Simulation summary

Formula  Symmetry  Case  measured  Method  Remark  Result
LuAgSb$_4$O$_{12}$  P$\bar{1}$  -  -  DFT-PBEsol  -  ΔH$_f$ -1.52 eV atom⁻¹
Sb$_2$SeTe$_2$  C2/m  +1.5% biaxial strain in the (001) plane  -  DFT-PBEsol  -  longest Te–neighbour distance in the first coordination sphere 3.191 Å; perpendicular strain ε$_⊥$ along the (001) normal -1.194 %
ReMo2HfS8  P3m1  -  -  PBE+D3(BJ)  -  a-axis lattice constant 3.256 Å; c 23.78 Å; theoretical density 6.184 g/cm3; mean nearest-neighbour distance 2.433 Å; shortest bond length from S to its first coordination sphere 2.389 Å; longest S–neighbour distance in the first coordination sphere 2.504 Å
lanthanum yttrium oxide  P3m1  +2.4% biaxial strain in the (0001) plane  -  DFT-PBE  -  a-axis lattice constant 3.904 Å; c 5.882 Å; theoretical density 5.900 g/cm3; mean nearest-neighbour distance 2.338 Å; shortest bond length from Y to its first coordination sphere 2.195 Å; longest Y–neighbour distance in the first coordination sphere 2.290 Å
BaCaTi$_2$O$_6$  P4/mmm  +1% biaxial strain in the (001) plane  -  DFT-PBEsol  doubtful  directional harmonic mean hole mass ⟨1/m$_h$*⟩⁻¹ 1.180 m₀
CsCu2Cl3  Cmcm  -  a = 9.49, b = 11.88, c = 5.61 Å (diffraction, on the paper's own axes)  DFT-PBE  -  theoretical density 3.544 g/cm3; mean nearest-neighbour distance 2.542 Å; a-axis lattice constant 9.955 Å; lattice parameter b 13.13 Å; c 5.252 Å; average Cl-site bond length (first coordination sphere) 2.404 Å
PdPtSi2  Pmn21  -  -  DFT-r2SCAN  -  a-axis lattice constant 3.564 Å; lattice parameter b 5.579 Å; c 6.014 Å; theoretical density 9.934 g/cm3; mean nearest-neighbour distance 2.424 Å; shortest bond length from Pd to its first coordination sphere 2.413 Å
Ba$_2$SrTeO$_6$  R$\bar{3}$  -  -  GW (G0W0 from PBE)  -  calculated band gap 5.57 eV
Mg2Si  Fm-3m  -  shear modulus 47.6 GPa (single crystal, isotropic average of measured single-crystal elastic constants), Young's modulus 120 GPa (antifluorite), C11 121 GPa (300 K), C12 22 GPa (single crystal, 298 K, adiabatic), C44 46.4 GPa, Poisson's ratio 0.18  SevenNet-0 (machine-learned potential)  -  G$_H$ 21.74 GPa; Young's modulus E in the Hill approximation 57.49 GPa; stiffness matrix element C11 80.35 GPa; stiffness matrix element C12 40.76 GPa; stiffness matrix element C44 23.14 GPa; VRH Poisson's ratio 0.322
PtNiGeSi  P4mm  +4.5% biaxial strain in the (010) plane  -  r2SCAN+rVV10  -  average DOS within approximately ±0.2 eV of the Fermi level 0.294 states/eV per atom
SnSiNSb  P3m1  -  -  rev-vdW-DF2  -  a-axis lattice constant 3.785 Å; c 8.150 Å; theoretical density 4.639 g/cm3; mean nearest-neighbour distance 2.118 Å; shortest bond length from Sn to its first coordination sphere 2.390 Å; longest Sn–neighbour distance in the first coordination sphere 2.390 Å
GaBP$_2$  P3m1  -  -  DFT-r2SCAN  -  V/N 15.8 Å3/atom
TaNbSb$_2$  Imm2  -  -  MACE-MPA-0 (machine-learned potential)  -  ΔH$_f$ -0.01 eV atom⁻¹
CaGe$_2$SiS$_5$  Cm  -  -  MACE-MPA-0 (machine-learned potential)  -  V/N 22.0 Å3/atom
Ge$_5$SiN$_8$  R$\bar{3}$m  +1.5% biaxial strain in the (11-20) plane  -  PET-MAD-S 1.6+D3(BJ) (machine-learned potential)  -  elastic strain energy 7.776 meV atom⁻¹; average in-plane normal stress (+ tensile, − compressive) 8.506 GPa
fluorite-type strontium fluoride  -  -  highest zone-centre phonon 383 cm⁻¹ (fluorite, 300 K)  DFT-PBEsol  without LO-TO splitting  highest Γ-point phonon frequency 284 cm^-1